Crystal, Symmetry, System, Method, Remark, Result, measured
Ba2Al7Sn, P-4m2, on the lattice of Ba2Ga7Sn, DFT (LDA), -, D(E) averaged from about 0.2 eV below to about 0.2 eV above EF 0.298 states/eV per atom, -
Mo₂NiAs, P2₁/m, -, DFT (r2SCAN), -, D(E) averaged from about 0.2 eV below to about 0.2 eV above EF 0.521 states/eV per atom, -
LuMn₂Sn₂, I4/mmm, -1.5% biaxial strain in the (100) plane, DFT-PBEsol, not the ground state, D(E) averaged from about 0.2 eV below to about 0.2 eV above EF 1.020 states/eV per atom; largest single-site spin moment (m_max) 3.059 μB; energy relative to the unstrained structure 2.250 meV per atom; average in-plane stress (σxx + σyy)/2 (tensile > 0) -1.251 GPa, -
TmMn₂Ge₂, I4/mmm, +3% biaxial strain in the (110) plane, hybrid DFT (HSE06), -, D(E) averaged from about 0.2 eV below to about 0.2 eV above EF 0.228 states/eV per atom; spin polarisation of the electronic states near the Fermi level -28.53 %; largest single-site spin moment (m_max) 3.759 μB, "unstrained TmMn2Ge2 (I4/mmm): ordered moment = 6.63 μB (polycrystal, for Tm, 2 K, neutron powder diffraction)"
TiMo₂TaSi₄, Pmm2, -1.2% biaxial strain in the (100) plane, AM05, doubtful, D(E) averaged from about 0.2 eV below to about 0.2 eV above EF 0.434 states/eV per atom, -
Zr5C4, R-3m, -, DFT (r2SCAN), -, D(E) averaged from about 0.2 eV below to about 0.2 eV above EF 0.400 states/eV per atom, -
Ru₃PtAl₄, R3̄m, -1.5% biaxial strain in the (0001) plane, DFT (r2SCAN), -, D(E) averaged from about 0.2 eV below to about 0.2 eV above EF 0.290 states/eV per atom; energy relative to the unstrained structure 8.656 meV per atom; average in-plane stress (σxx + σyy)/2 (tensile > 0) -6.940 GPa, -
PdNiInBi, P4mm, -, M06-SX, -, D(E) averaged from about 0.2 eV below to about 0.2 eV above EF 0.296 states/eV per atom; mean Fermi velocity ⟨vF⟩ 8.524 10⁵ m/s, -
B2 IrAl, Pm-3m, -, DFT (LDA), -, D(E) averaged from about 0.2 eV below to about 0.2 eV above EF 0.299 states/eV per atom, -
Ag₃Ga₂, C2/m, -, HSE12s, -, D(E) averaged from about 0.2 eV below to about 0.2 eV above EF 0.207 states/eV per atom, -
Pd₂CuGa, P4/mmm, "+1.6% biaxial strain in the (001) plane, other dimensions held", DFT-PBEsol, -, D(E) averaged from about 0.2 eV below to about 0.2 eV above EF 0.191 states/eV per atom; mean Fermi velocity ⟨vF⟩ 6.124 10⁵ m/s; energy relative to the unstrained structure 7.933 meV per atom; average in-plane stress (σxx + σyy)/2 (tensile > 0) 5.694 GPa, -
ordered ScSe₀.₂S₀.₈, R3̄m, -, MS-PBEl, -, D(E) averaged from about 0.2 eV below to about 0.2 eV above EF 0.562 states/eV per atom, -
Al3NbMo4, P4/mmm, "-1.5% biaxial strain in the (100) plane, other dimensions held", DFT (r2SCAN), -, D(E) averaged from about 0.2 eV below to about 0.2 eV above EF 0.558 states/eV per atom; energy relative to the unstrained structure 11.19 meV per atom; average in-plane stress (σxx + σyy)/2 (tensile > 0) -7.479 GPa, -
MgSc₂Fe, P4/mmm, -2% biaxial strain in the (001) plane, TM, doubtful, D(E) averaged from about 0.2 eV below to about 0.2 eV above EF 0.388 states/eV per atom; mean Fermi velocity ⟨vF⟩ 3.357 10⁵ m/s, -
Ti2MoGa2, P4/mbm, -, DFT-PBEsol, -, D(E) averaged from about 0.2 eV below to about 0.2 eV above EF 0.666 states/eV per atom, -
Tl₂NiH₄, I4/mmm, -, DFT (r2SCAN), -, D(E) averaged from about 0.2 eV below to about 0.2 eV above EF 0.225 states/eV per atom, -
CuInSn6, R-3, -1.2% uniaxial strain along [1-100], hybrid DFT (HSE06), -, "D(E) averaged from about 0.2 eV below to about 0.2 eV above EF 0.500 states/eV per atom; energy relative to the unstrained structure 0.642 meV per atom; σ (uniaxial, tension positive) -0.467 GPa", -
NaCl-type neptunium phosphide, -, -, OFR2, -, D(E) averaged from about 0.2 eV below to about 0.2 eV above EF 2.020 states/eV per atom; mean Fermi velocity ⟨vF⟩ 1.115 10⁵ m/s; spin polarisation of the electronic states near the Fermi level 83.21 %; largest single-site spin moment (m_max) 3.516 μB, "ordered moment = 2.3 μB (NaCl type, for Np, larger of two moments in 3+3- structure)"
Ba₂FePbO₆, P4/mmm, -, mBEEF, -, D(E) averaged from about 0.2 eV below to about 0.2 eV above EF 0.075 states/eV per atom; spin polarisation of the electronic states near the Fermi level 27.87 %; largest single-site spin moment (m_max) 3.290 μB, -
bcc metallic silver, -, at 7.5 GPa, AM05, -, D(E) averaged from about 0.2 eV below to about 0.2 eV above EF 0.265 states/eV per atom; mean Fermi velocity ⟨vF⟩ 14.22 10⁵ m/s, -
Pt₅Cu₃, Cmmm, -, DFT (LDA), -, D(E) averaged from about 0.2 eV below to about 0.2 eV above EF 0.855 states/eV per atom, -
Pd3Al, Cmmm, -, DFT (r2SCAN), -, D(E) averaged from about 0.2 eV below to about 0.2 eV above EF 0.479 states/eV per atom, -
FeNi₅As, P4/mmm, at 5 GPa, DFT-PBEsol, -, D(E) averaged from about 0.2 eV below to about 0.2 eV above EF 0.512 states/eV per atom; spin polarisation of the electronic states near the Fermi level -20.33 %; largest single-site spin moment (m_max) 2.966 μB; MAE per atom (> 0 for easy axis) -0.013 meV per atom; MAE per unit volume (positive for easy-axis anisotropy) -0.187 MJ/m³; orbital magnetic moment of the most magnetic element 0.054 μB, -
AgInTe2, P3m1, -, DFT (r2SCAN), -, D(E) averaged from about 0.2 eV below to about 0.2 eV above EF 0.122 states/eV per atom, -